Computed values

tetragonal Mg2Hf2Ti in I4/mmm by r²SCAN => a-axis lattice constant 3.021 Å, c lattice constant 23.26 Å
monoclinic NbMo4PtAl2 in Pm by r²SCAN => a-axis lattice constant 4.888 Å, b lattice parameter 4.944 Å, c lattice constant 5.136 Å, D_calc 9.708 g/cc, average nearest-neighbor distance ⟨dNN⟩ 2.540 Å, mean separation ⟨d⟩ between platinum and its 14 closest neighbors 2.901 Å
rhombohedral Cd5ZnS3Se3 in R3 by r²SCAN => a-axis lattice constant 7.242 Å, c lattice constant 20.57 Å
orthorhombic K4Re2OCl10 in Fmmm, W incorporated on the Re sublattice, 1 of 4 replaced by PBEsol (remark: not the ground state) => a-axis lattice constant 10.01 Å, b lattice parameter 9.856 Å, c lattice constant 17.57 Å, average distance from the dopant site to its nearest neighbor 1.809 Å, ΔV_atom/V_atom 0.432 %
triclinic La3SbO3 in P-1 by r²SCAN => a-axis lattice constant 4.126 Å, b lattice parameter 7.246 Å, c lattice constant 11.10 Å
cubic Fr2PtCl6 in Fm-3m, I incorporated on the Cl sublattice, 1 of 24 replaced by r²SCAN => a-axis lattice constant 10.55 Å, average distance from the dopant site to its nearest neighbor 2.642 Å, ΔV_atom/V_atom 1.833 %
rhombohedral CaTiF6 in R-3, In incorporated on the Ti sublattice, 1 of 4 replaced by PBEsol => a-axis lattice constant 5.804 Å, c lattice constant 14.39 Å, average distance from the impurity site to the 6 nearest atoms 2.067 Å, ΔV_atom/V_atom 1.708 %
orthorhombic Ge4SeTe3 in Pmc2_1 by r²SCAN => a-axis lattice constant 8.267 Å, b lattice parameter 4.329 Å, c lattice constant 12.13 Å
L12 VPt3, Mg incorporated on the Pt sublattice, 8.33% Mg doping by PBEsol => a-axis lattice constant 3.877 Å, average distance from the impurity site to the 12 nearest atoms 2.755 Å, ΔV_atom/V_atom 0.610 %
FeCr2Te4 in C2/m by PBEsol => a-axis lattice constant 12.85 Å, b lattice parameter 3.924 Å, c lattice constant 6.710 Å; vs measured: b = 3.938 Å (300 K, synchrotron powder XRD, on the paper's own axes)
MgHg2Zn2Te5 in R3m, Ga substituting for Hg (site 1 of 2), 1 in 8 by r²SCAN => a-axis lattice constant 4.499 Å, c lattice constant 55.21 Å, average distance from the impurity site to the 4 nearest atoms 2.708 Å, ΔV_atom/V_atom -0.114 %
orthorhombic Ba2Ga3Al in Fmmm by r²SCAN => a-axis lattice constant 8.884 Å, b lattice parameter 10.34 Å, c lattice constant 15.38 Å